First-principles data

ClTl in Fm-3m, +0.75% shear strain between [110] and [001] by DFT (PBE) (remark: without LO-TO splitting) => highest Γ-point phonon frequency 61 cm-1; vs observed: unstrained ClTl (CsCl type, Pm-3m): zone-centre TO phonon = 63.02 cm⁻¹
HfO6SnZn2 in R3, at 8 GPa by DFT (PBEsol) (remark: without LO-TO splitting) => highest Γ-point phonon frequency 756 cm-1
AlMn in Pm-3m, on the lattice of MnPt by PET-OMat-S (machine-learned potential) (remark: without LO-TO splitting) => highest Γ-point phonon frequency 242 cm-1
lonsdaleite Ge, +3.6% biaxial strain in the (0001) plane by DFT (PBEsol) (remark: without LO-TO splitting) => highest Γ-point phonon frequency 269 cm-1; vs observed: unstrained Ge (4-layer polytype, P63/mmc): highest zone-centre phonon = 299 cm⁻¹ (powder, Raman)
wurtzite CdTe in P63mc, -1% biaxial strain in the (0001) plane by SevenNet-0 (machine-learned potential) (remark: without LO-TO splitting) => highest Γ-point phonon frequency 131 cm-1; vs observed: unstrained CdTe (F-43m): highest zone-centre phonon = 141 cm⁻¹ (Raman scattering)
ordered CdS0.75Te0.25 in P3m1, -2.4% biaxial strain in the (0001) plane by Stillinger-Weber (force field) (remark: without LO-TO splitting) => highest Γ-point phonon frequency 380 cm-1
Pb3HfTi2S9 in Cmmm by SevenNet-l3i5 (machine-learned potential) (remark: without LO-TO splitting) => highest Γ-point phonon frequency 459 cm-1
MoN2Ti in P-6m2 by DFT (PBEsol) (remark: without LO-TO splitting) => highest Γ-point phonon frequency 605 cm-1
wurtzite GaAs in P63mc, -2.4% uniaxial strain along [1-100] by DFT (r2SCAN) (remark: without LO-TO splitting) => highest Γ-point phonon frequency 278 cm-1; vs observed: GaAs (P63mc): highest zone-centre phonon = 267 cm⁻¹ (nanostructure, Raman scattering at room temperature)
B2 AlPt, -1.5% biaxial strain in the (001) plane by MEAM (force field) (remark: without LO-TO splitting) => highest Γ-point phonon frequency 356 cm-1
InTe in P63/mmc, -0.8% uniaxial strain along [11-20] by CHGNet 0.3.0+D3(BJ) (machine-learned potential) (remark: without LO-TO splitting) => highest Γ-point phonon frequency 176 cm-1
ordered CdSe0.5Te0.5 in P3m1 by PBE+D3(BJ) (remark: without LO-TO splitting) => highest Γ-point phonon frequency 177 cm-1